intermetallic Ni₂PtPd (Pmmm) by EAM (force field) (remark: without LO-TO splitting) → highest optical phonon frequency at Γ 255 1/cm
L12 Co₃Pt, 15 GPa by EAM (force field) (remark: without LO-TO splitting) → highest optical phonon frequency at Γ 316 1/cm
vanadium disulfide, ultrathin sheet by MACE-MPA-0 (machine-learned potential) (remark: without LO-TO splitting) → highest optical phonon frequency at Γ 375 1/cm
GaGeScSe₄ (I-4m2) by PET-OMat-S (machine-learned potential) (remark: without LO-TO splitting) → highest optical phonon frequency at Γ 244 1/cm
indium aluminum oxide InAlO₃ (I4/mcm) by SevenNet-0 (machine-learned potential) (remark: without LO-TO splitting) → highest optical phonon frequency at Γ 878 1/cm
1T-hafnium diselenide (P-3m1), (0001) plane strained biaxially by -4.5%, remaining dimensions unchanged by PBE+D3(BJ) (remark: without LO-TO splitting) → highest optical phonon frequency at Γ 239 1/cm
fluorite-type Al2Cu (Fm-3m), at 20 GPa by EAM (force field) (remark: without LO-TO splitting) → highest optical phonon frequency at Γ 309 1/cm
AlAs₃InSb (Imm2) by PET-OMAD-S (machine-learned potential) (remark: without LO-TO splitting) → highest optical phonon frequency at Γ 318 1/cm
In3GaSbP3 (R3m), -1% biaxial strain in the (0001) plane by PET-OMAD-S (machine-learned potential) (remark: without LO-TO splitting) → highest optical phonon frequency at Γ 309 1/cm
TiAlI6 (R3) by rVV10 (remark: without LO-TO splitting) → highest optical phonon frequency at Γ 257 1/cm
r-boron nitride by optB86b-vdW (remark: without LO-TO splitting) → highest optical phonon frequency at Γ 1341 1/cm; vs experiment: highest zone-centre phonon = 1366 cm⁻¹ (rhombohedral, ABC stacking, powder, Raman spectroscopy)
CsCl-type RbI (Pm-3m), at 1 GPa by PBE (remark: without LO-TO splitting) → highest optical phonon frequency at Γ 65 1/cm; vs experiment: RbI (Fm-3m): highest zone-centre phonon = 76 cm⁻¹ (film, far-infrared transmission)
LiMg6GaO8 (P4/mmm), -2% uniaxial strain along [110] by PBE (remark: without LO-TO splitting) → highest optical phonon frequency at Γ 634 1/cm
zirconium monogermanide (Fm-3m) by PBE (remark: without LO-TO splitting) → highest optical phonon frequency at Γ 241 1/cm
rock-salt CsF (Fm-3m) by LDA (remark: doubtful; without LO-TO splitting) → highest optical phonon frequency at Γ 148 1/cm; vs experiment: CsF (Fm-3m): highest zone-centre phonon = 127 cm⁻¹ (film, far-infrared transmission)
MnNiAl4 (I4/mmm) by SevenNet-0 (machine-learned potential) (remark: without LO-TO splitting) → highest optical phonon frequency at Γ 332 1/cm
Ga4Se3Te3 (Pm) by PET-OMAD-S (machine-learned potential) (remark: without LO-TO splitting) → highest optical phonon frequency at Γ 274 1/cm
BaAl2SnO6 (P4/mmm) by MACE-MPA-0 (machine-learned potential) (remark: without LO-TO splitting) → highest optical phonon frequency at Γ 742 1/cm
BaI₂O₂Zr (P4mm) by SevenNet-0+D3(BJ) (machine-learned potential) (remark: without LO-TO splitting) → highest optical phonon frequency at Γ 464 1/cm
sodium magnesium yttrium selenide Na₃MgYSe₄ (P-43m) by PBE (remark: without LO-TO splitting) → highest optical phonon frequency at Γ 274 1/cm
nickel gold antimonide Ni₂AuSb (Fm-3m) by MACE-MPA-0 (machine-learned potential) (remark: without LO-TO splitting) → highest optical phonon frequency at Γ 138 1/cm
CoGePtSi (Pmn2₁) by SevenNet-0 (machine-learned potential) (remark: without LO-TO splitting) → highest optical phonon frequency at Γ 371 1/cm
ordered Sn₀.₂Si₀.₈C (R3m) by PET-OMAD-S+D3(BJ) (machine-learned potential) (remark: without LO-TO splitting) → highest optical phonon frequency at Γ 917 1/cm
zinc aluminate spinel by MACE-MPA-0 (machine-learned potential) (remark: without LO-TO splitting) → highest optical phonon frequency at Γ 721 1/cm; vs experiment: highest zone-centre phonon = 758 cm⁻¹ (single crystal, Raman)
sodium aluminum silicide NaAlSi (P4/nmm) by PBEsol (remark: without LO-TO splitting) → highest optical phonon frequency at Γ 400 1/cm
rock-salt InN (Fm-3m), -2.25% biaxial strain in the (001) plane by MACE-MPA-0 (machine-learned potential) (remark: without LO-TO splitting) → highest optical phonon frequency at Γ 302 1/cm; vs experiment: InN (F-43m): highest zone-centre phonon = 457 cm⁻¹ (film, Raman scattering)
lanthanum yttrium oxide (P3m1), 7.5 GPa by PBEsol (remark: without LO-TO splitting) → highest optical phonon frequency at Γ 514 1/cm
hafnium silicate (I4₁/amd), [110], [001] shear strain component = +3% by PBEsol (remark: without LO-TO splitting) → highest optical phonon frequency at Γ 1018 1/cm; vs experiment: unstrained HfSiO4 (I41/amd): highest zone-centre phonon = 1018 cm⁻¹ (Raman spectroscopy)
Ge₂PtTe₃ (Immm) by PET-OMat-S (machine-learned potential) (remark: without LO-TO splitting) → highest optical phonon frequency at Γ 135 1/cm
ordered Sn₀.₅Si₀.₅O₂ (Cmmm), ε_biax = +2.4% in the (010) plane by PBE (remark: without LO-TO splitting) → highest optical phonon frequency at Γ 770 1/cm
SiGe (Ama2) by LDA (remark: without LO-TO splitting) → highest optical phonon frequency at Γ 482 1/cm; vs experiment: Si0.5Ge0.5 (diamond-type random alloy, Fd-3m): highest zone-centre phonon = 490 cm⁻¹ (film, 300 K, Raman scattering)
ordered Ta₀.₅Nb₀.₅N (P3m1) by PET-OMAD-S (machine-learned potential) (remark: without LO-TO splitting) → highest optical phonon frequency at Γ 624 1/cm